Simulation summary

Calculations on the Au2In6Sn (10-10) surface in No. 164 (8.0 Å thin film) with r²SCAN yield an average nearest-neighbor distance ⟨d_NN⟩ of 2.821 Å, a height difference between the highest and lowest nuclei in the film of 6.546 Å and a smallest interatomic separation of 2.684 Å.
Calculations on Ru3OsTe4Se4 in No. 12 with TPSS (remark: doubtful: it includes the strain energy of another functional's geometry) yield a formation energy referenced to the P2/m phases of OsTeSe and RuTeSe of -0.429 meV per atom.
With r²SCAN, we obtain for the HfCu2Al (10-10) surface in No. 194 (10.8 Å thin film) an average nearest-neighbor distance ⟨d_NN⟩ of 2.511 Å, a height difference between the highest and lowest nuclei in the film of 9.381 Å and a smallest interatomic separation of 2.424 Å.
Calculations on Ti2MoSb in P4/mmm with r2SCAN+SOC yield a calculated VBM–CBM gap of 0.00 eV.
Calculations on strontium substituting for yttrium (18-fold site) in Y2Pd5Cu5 in No. 47 (1 out of 4) with PBEsol yield a N(E) within ~0.4 eV of E_F of 0.328 states/eV per atom.
Experiment gives SrZnO2 (Pnma) a band gap of 3.95 eV (nanostructure, optical absorption edge). Calculations on the SrZnO2 (100) surface in No. 62 (11.6 Å thin film) with HSE03 (remark: doubtful: the cells may differ in a second way, such as a distortion that only some of them made, so their differences needn't come from the stated change) yield a calculated lowest direct bandgap of 2.365 eV.
Calculations on CaLa2Ni2 in No. 65 with PBEsol yield a lowest optical phonon frequency at Γ (imaginary shown as negative) of 56.93 1/cm.
With HSE03, we obtain for the NaAsS2 (100) surface in No. 15 (13.2 Å thin film) (remark: doubtful: it includes the strain energy of another functional's geometry) a surface energy of 0.23 J/m².